Calculated properties

PBEsol run on cubic barium metastannate, K dopant on a Ba site (K_Ba), substitution level 1/7 finished: lattice parameter a = 4.132 Å, average distance from the impurity site to the 12 nearest atoms = 2.977 Å, relative change in volume per atom = -0.192 %
r²SCAN+rVV10 run on WMoTe4 (Cm), Cr substituting for W, 1 in 6 finished: lattice parameter a = 14.35 Å, lattice constant b = 3.554 Å, unit-cell edge length c = 6.155 Å, average distance from the impurity site to the 6 nearest atoms = 2.680 Å, relative change in volume per atom = 0.069 %
PBEsol run on RuCoSi2 (P4/mmm) finished: lattice parameter a = 2.877 Å, unit-cell edge length c = 5.522 Å
rev-vdW-DF2 run on Ge4STe3 (Pm), In substituting for Ge (site 3 of 4), under +4.5% of biaxial strain in the (010) plane ({11-20} on the underlying hexagonal axes), 6.25% In finished: lattice parameter a = 4.498 Å, lattice constant b = 4.043 Å, unit-cell edge length c = 12.44 Å, average distance from the dopant atom to the nearest neighboring atom = 2.720 Å, relative change in volume per atom = 0.058 %
r2SCAN run on rhombohedral aluminum(III) oxide (Al₂O₃) (R-3), P dopant on an O site (P_O), substitution level 1/24 finished: lattice parameter a = 4.866 Å, unit-cell edge length c = 13.64 Å, average distance from the impurity site to the 4 nearest atoms = 2.294 Å, relative change in volume per atom = 4.497 %
r2SCAN run on HfNb8N9 (Imm2), close pair finished: lattice parameter a = 8.718 Å, lattice constant b = 8.718 Å, unit-cell edge length c = 10.38 Å, shortest Hf–Hf distance = 2.929 Å
PBEsol run on tetragonal niobyl phosphate (NbPO₅) (P4/nmm), Hf dopant on a Nb site (Hf_Nb), substitution level 1/4 finished: lattice parameter a = 6.493 Å, unit-cell edge length c = 4.043 Å, average distance from the impurity site to the 5 nearest atoms = 2.021 Å, relative change in volume per atom = 1.092 %
PBE run on Al4P2AsSb (P1) finished: lattice parameter a = 4.058 Å, lattice constant b = 7.026 Å, unit-cell edge length c = 7.037 Å
PBEsol run on AuAgTe4 (P2/c) finished: lattice parameter a = 8.828 Å, lattice constant b = 4.369 Å, unit-cell edge length c = 10.12 Å; vs experimental value: b = 4.478 Å (X-ray structure refinement, on the paper's own axes)
LDA run on monoclinic lead metagermanate (PbGeO₃) (Cm) finished: lattice parameter a = 13.64 Å, lattice constant b = 2.957 Å, unit-cell edge length c = 7.231 Å, ρ_calc = 7.613 g cm⁻³, average distance from each atom to its closest neighbor = 1.907 Å, lattice parameter β (conventional cell) = 101.3 degrees; vs experimental value: PbGeO3 (phase not stated): density 6.54 g/cm³ (single crystal)
LDA run on hexagonal VMoN₂ (P6₃/mmc) finished: lattice parameter a = 2.779 Å, unit-cell edge length c = 10.75 Å, ρ_calc = 8.077 g cm⁻³, average distance from each atom to its closest neighbor = 2.081 Å, minimum nearest-neighbour distance = 2.069 Å
PBEsol run on monoclinic titanium orthosilicate (TiSiO₄) (P2) finished: lattice parameter a = 5.817 Å, lattice constant b = 5.332 Å, unit-cell edge length c = 9.231 Å, ρ_calc = 2.435 g cm⁻³, average distance from each atom to its closest neighbor = 1.674 Å, lattice parameter β (conventional cell) = 90.14 degrees
r2SCAN run on tetragonal TiTaNb₂C₄ (P4mm), W dopant on a Nb site (W_Nb) (site 2 of 2), substitution level 1/8 finished: lattice parameter a = 3.137 Å, unit-cell edge length c = 8.861 Å, average distance from the impurity site to the 6 nearest atoms = 2.200 Å, relative change in volume per atom = -0.623 %
r2SCAN run on BiSbSe2Te, Cl substituting for Te in a sheet, 1 in 7 finished: lattice parameter a = 4.208 Å, geometric thickness (center to center of the outermost atoms) = 7.595 Å, average distance from the impurity site to the 6 nearest atoms = 3.324 Å, relative variation of the area per atom = 0.973 %
PBE+D3(BJ) run on SbGaSe2Te (C2/m) finished: lattice parameter a = 18.87 Å, lattice constant b = 3.919 Å, unit-cell edge length c = 6.907 Å, ρ_calc = 6.241 g cm⁻³, average distance from each atom to its closest neighbor = 2.709 Å, lattice parameter β (conventional cell) = 96.36 degrees
PBE run on InGaAsSb (R3m) finished: lattice parameter a = 4.384 Å, unit-cell edge length c = 21.46 Å, ρ_calc = 5.315 g cm⁻³, average distance from each atom to its closest neighbor = 2.589 Å, minimum nearest-neighbour distance = 2.492 Å